Hf2MoSiC4 (P3m1), +2.25% uniaxial strain along [1-100] by r2SCAN+SOC => calculated E_gap 0.0 eV
Zr6AlC (R-3), on the lattice of Zr6AlO by r2SCAN+D3(BJ) => calculated E_gap 0.0 eV
Ca6 O2 Se3 (C2/m), +0.5% biaxial strain in the (001) plane by r2SCANh => calculated E_gap 0.8 eV
InGaNAs (Pmc21) by HSE06 => calculated E_gap 0.4 eV
Mo1 V6 (R-3), -3% biaxial strain in the (0001) plane by r2SCAN+rVV10 => calculated E_gap 0.0 eV
Ge1 Mg1 N2 (P3m1), -3% uniaxial strain along [0001], other dimensions held by PBE0 => calculated E_gap 2.3 eV; vs measured: Ge1 Mg1 N2 (Pna21): band gap = 4.28 eV (film, optical transmittance)
Cu1 Mg1 Pt1 Sc1 (P4mm) by rSCAN => calculated E_gap 0.0 eV
B4 Ca1 Nb1 (P6/mmm) by HSE06 => calculated E_gap 0.0 eV
Al3 La2 Pt1 (R-3m) by HSE06 => calculated E_gap 0.0 eV
Al2 As3 In2 P1 (P3m1), +2.4% biaxial strain in the (10-10) plane, other dimensions held by r2SCAN => calculated E_gap 0.8 eV
H1 N1 Ti1 (F-43m), on the lattice of ZrNH by rev-vdW-DF2 => calculated E_gap 0.4 eV
Ag1 Al2 Cu1 (Pmmm) by LDA => calculated E_gap 0.0 eV
As2 Hf1 Na2 (P-3m1), on the lattice of Na2ThAs2 by M06-SX => calculated E_gap 0.8 eV
Ge2 Ta1 (I4/mmm) by PBEsol => calculated E_gap 0.0 eV; vs measured: Ge2 Ta1 (C40, P6222): band gap = 0 eV (a metal, no gap)
Li5 P1 S1 (P4/mmm) by GW (G₀W₀@r2SCAN) => calculated E_gap 2.7 eV
HfCrSi2C4 (P3m1), on the lattice of HfTaSi2C4 by PBEsol+DMFT => calculated E_gap 0.0 eV
Mg1 Pd2 Ti1 (Immm) by HISS => calculated E_gap 0.0 eV
Ag2 Hf1 (P4/nmm), at 5 GPa by HSE06 => calculated E_gap 0.0 eV
Ca2 Cd1 N1 Sb1 (P4/mmm), on the lattice of Ca2ZnNSb by WC => calculated E_gap 0.0 eV
ordered Mg0.5Hg0.5O (R-3m), at 8 GPa by HSE06 => calculated E_gap 3.0 eV
BaCdS2O8 (R-3) by r2SCAN => calculated E_gap 5.3 eV
Co1 Ga1 Hf1 Ni1 (Imm2) by AM05 => calculated E_gap 0.0 eV
C1 N3 Ta3 Ti1 (P4mm) by r2SCAN => calculated E_gap 0.0 eV
Zn2SbBr (I-42d) by optPBE-vdW => calculated E_gap 0.7 eV
ordered Ba0.75Sr0.25 (Fm-3m) by AM05 => calculated E_gap 0.0 eV
Al2 N3 Y1 (Imm2) by HSEsol => calculated E_gap 2.9 eV
Ag3 F2 S1 (C2/m) by HSE06 => calculated E_gap 0.0 eV
ordered Mg0.5Zn0.5O (P3m1), +4.5% uniaxial strain along [0001] by HSE06 => calculated E_gap 3.4 eV; vs measured: Mg0.5Zn0.5O (alloy, P63mc): band gap = 4.5 eV (film)
Al1 Cu1 Ti1 Zn1 (Pmmm), on the lattice of TiAuZnAl by MS-B86bl => calculated E_gap 0.0 eV
BaPdO3 (P63mc) by r2SCAN => calculated E_gap 1.9 eV
Ag1 F6 Ti1 (P-1) by HSE06 => calculated E_gap 2.6 eV
Hg1 Sc8 Zn1 Zr2 (I4/mmm) by HSE06 => calculated E_gap 0.0 eV